Calculated properties

Crystal & Symmetry & expt. & Functional & Calculated bandgap energy [eV] \\
\hline
Zn5SSe4 & No. 160 & ZnS0.2Se0.8 (P63mc): band gap 2.84 eV (nanostructure, UV-vis absorption edge) & LDA & 1.24 \\